Calculated properties

crystal, space group, system, measured, functional, remark, result
CuPt2Zn, I-4m2, -, -, HSE06, -, "near-Fermi-level density of states (DOS, window half-width ≈ 0.2 eV) 0.411 states/eV per atom; mean Fermi speed 6.521 10⁵ m/s"
Ti2CuB2, Cmmm, -, -, r²SCAN, -, "near-Fermi-level density of states (DOS, window half-width ≈ 0.2 eV) 0.381 states/eV per atom"
Fe2Pd4CuPt, Cmmm, at 8 gigapascals, -, v2-sregTM, -, "near-Fermi-level density of states (DOS, window half-width ≈ 0.2 eV) 0.591 states/eV per atom; spin polarization near the Fermi level -38.95 %; largest local spin magnetic moment μ_spin 3.245 μ_B"
CdSb2, P43212, -, -, LDA, -, calculated direct band gap 0.575 eV
monoclinic NiWO4, -, "(010)-plane biaxial strain: +1.5%, cell clamped out of plane", "NiWO4 (P2/c): ordered moment = 2.25 μB (for Ni, by neutron diffraction, on a single crystal)", SCAN+rVV10, not the ground state, largest local spin magnetic moment μ_spin 1.702 μ_B
Pb3Ge5, Pmm2, -, -, r²SCAN, -, unit cell dimension a 4.233 angstrom; lattice parameter b 8.770 angstrom; c-axis length 6.334 angstrom; ρ_calc 6.954 g cm⁻³; mean NN distance 2.591 angstrom; average bond length from Ge to its 4 closest atoms 2.604 angstrom
MgSc2Zn, Fm-3m, -, -, SevenNet-l3i5 (machine-learned potential), -, isotropic shear modulus μ (Hill approximation) 16.67 GPa; E_VRH 45.40 GPa; elastic stiffness coefficient c11 64.94 GPa; elastic stiffness coefficient c12 49.78 GPa; elastic stiffness coefficient c44 28.03 GPa; Poisson's ratio (Hill) 0.362
LaYSiSe, R3m, -, -, WC, -, calculated electronic band gap 0.00 eV